Computed values

Task: estimate the r2SCAN+rVV10 result for monoclinic ordered Mg0.75Zn0.25O in Cm, #8.
Answer: max. k_t² 24.7 %, highest longitudinal piezoelectric charge constant 26.7 pC/N, piezoelectric coefficient e_33 along the direction of its maximum 1.77 C m⁻², max. clamped-film piezoelectric constant e31,f 1.92 C m⁻², maximum longitudinal piezoelectric voltage coefficient 211.9 mV m/N and highest thin-film figure of merit for energy harvesting (e31,f²/ε) 43.8 GPa

Q: What does r2SCAN, for the best-conducting or the mean polarisation give for tetragonal Mn2DySi2 in I4/mmm, #139 (remark: above a zero of ε1 at 2.03 eV that is too damped to count)?
A: The lowest plasmon energy for the most conductive or the average polarisation is 17.23 eV.

Task: estimate the isotropic Eliashberg theory in r2SCAN result for tetragonal Au2YSi2 in I4/mmm, #139.
Answer: r2SCAN superconducting transition temperature from isotropic Eliashberg theory 0.2 K

Task: estimate the r2SCANh result for Zr2N2S in P63/mmc.
Answer: theoretical minimum direct energy gap 2.59 eV, theoretical fundamental gap including spin–orbit effects 1.45 eV, calculated density 5.55 g/cm3 and energy relative to competing phases -183 meV/atom
Experimentally, Zr2N2S (P63/mmc) has an optical gap of 2.9 eV (film, nanostructure, 99 nm, ellipsometry).